Simulation summary

PrTlTe2 [R-3m] by DFT-PBEsol -> cell volume per atom 35 A^3/atom
Ru4Ir [R-3m] by DFT-r2SCAN -> cell volume per atom 14 A^3/atom
PdCu₃Ag₅ [Imm2] by N12 -> cell volume per atom 15 A^3/atom
Ba₂PdCuP₂ [P6̄m2] by SevenNet-0 (machine-learned potential) -> cell volume per atom 25 A^3/atom
ordered Al₀.₅In₀.₂₅Ga₀.₂₅Te₀.₅Se₀.₅ [Pm] by rev-vdW-DF2 -> cell volume per atom 29 A^3/atom
K₂VBr₆ [C2/m] by PET-OMat-S (machine-learned potential) -> cell volume per atom 33 A^3/atom
ZrNb2MoB4 [C2/m] by DFT-PBEsol -> cell volume per atom 12 A^3/atom
Y2ScIn2 [P4/mbm] by r2SCAN+D3(BJ) -> cell volume per atom 27 A^3/atom
K2MgCoH6 [P-3m1] by DFT-r2SCAN -> cell volume per atom 14 A^3/atom
Ag3O4 [P21/c] by DFT-PBEsol -> cell volume per atom 13 A^3/atom [measured: volume = 12.84 Å³/atom (diffraction)]
ZrSc2Pt3Zn3 [Amm2] by BEEF-vdW -> cell volume per atom 18 A^3/atom
NdTlSe₂ [R3̄m] by DFT-r2SCAN (remark: not the ground state) -> cell volume per atom 31 A^3/atom
GaTaO4 [Pna21] by DFT-r2SCAN -> cell volume per atom 11 A^3/atom
SiTe [Cmc2₁] by PET-OMat-S+D3(BJ) (machine-learned potential) (remark: doubtful: it relaxed to a cell whose proportions differ from the given one's by over 8%) -> cell volume per atom 27 A^3/atom
LaYSbO2 [I4mm] by DFT-PBEsol -> cell volume per atom 21 A^3/atom
Hf₃S₅Se [Cm] by rev-vdW-DF2 -> cell volume per atom 22 A^3/atom